Simulation summary

Formula, Space group, System, Functional, Remark, Result, experimental value
NaTl-type LiZn, Fd-3m, (331) surface, GGA-PBEsol, -, surface energy 0.92 J/m², -
AlInZnO4, Cmcm, antimony substitutional on zinc, the study of a defect in HSE06 (with r²SCAN's lattice and size correction), -, "defect's deepest level by HSE06, from the nearer band edge 1.40 eV", -
CdP4, P2_1/c, -, r²SCAN, -, density 3.79 g/cm³; cohesive energy 3.06 eV/atom, density = 3.9 g/cm³ (monoclinic)
SnSc2C MAX phase, -, -, r²SCAN, -, formation energy -0.79 eV per atom, -
Zn3SeS2, Cc, -, r²SCAN, -, formation energy -0.93 eV per atom, -
SnPb3O8, P3_221, -, r²SCAN, -, density 7.31 g/cm³; energy above competing phases 347 meV/atom; cohesive energy 3.71 eV/atom, -
NdCuOTe, P4/nmm, -, HSE, -, volume 20.0 Å³ per atom, -
TaSr3NaO6, R-3c, -, an estimate of Ce³⁺'s light (r²SCAN+U ΔSCF and a learned potential's force constants), -, estimated Stokes shift of Ce³⁺ 0.41 eV; estimated width of each of Ce³⁺'s two emission bands at 300 K 256 meV, -
Bi2Ba3Se6, C2/m, -, r²SCAN+rVV10, -, bulk modulus 42 GPa, -
Ba3Ti2O7, I4/mmm, -, derived from a search for surface states (r²SCAN), -, share of the crystal's semilocal gap that the face keeps 98 %, -
inverse spinel Ga2NiO4, Imma, -, r²SCAN+U+rVV10, -, shear modulus 93 GPa; Young's modulus 245 GPa, -
YCoAl2, Cmcm, "(010) surface, no spin", r²SCAN+rVV10, -, surface energy 1.44 J/m², -
Cr11MoSi24, F222, -, r²SCANh, -, magnetic moment 0.00 μB per atom, -
Ti4N, Pm-3m, -, r²SCAN, -, shear modulus 89 GPa; Young's modulus 226 GPa, -
Sr2Ni9Zn, Cmmm, (101) surface, r²SCAN, -, surface energy 1.48 J/m², -
Li2CdSiO4, Pmn21, -, "a calculation of effective masses (r²SCAN on HSE06's structure, without spin-orbit coupling)", -, holes' distance to the next band at their edge 0.00 eV, -
V4SiSe4S4, I-4m2, -, r²SCAN+rVV10, -, formation energy -0.95 eV per atom, -
scheelite-type MoEuO4, -, -, r²SCAN, -, shear modulus 39 GPa; Young's modulus 101 GPa, -
GaPd5As, P4/mmm, (112)-oriented surface, r²SCAN, -, work function 4.80 eV, -
BaCsI3, Pnma, (101)-oriented surface, r²SCAN+rVV10, perhaps lowered by a distortion, surface energy 0.27 J/m², -
Hf4TiN6, Cmcm, -, r²SCAN, -, density 10.91 g/cm³; energy above competing phases 112 meV/atom; cohesive energy 7.14 eV/atom; states at Fermi level 0.10 per eV per atom, -
In2(CN2)3, R-3c, -, "the study of doping limits (r²SCAN+rVV10, against HSE06's band edges)", -, n-type doping limit below the conduction-band bottom -0.33 eV; p-type doping limit above the valence-band top 1.37 eV, -
TaAs, I4_1md, (110)-oriented surface, r²SCAN, -, work function 4.13 eV, -
antifluorite Mg2Ge, Fm-3m, -, r²SCAN, -, bulk modulus 56 GPa, "bulk modulus = 54.6 GPa (single crystal, from measured single-crystal elastic constants)"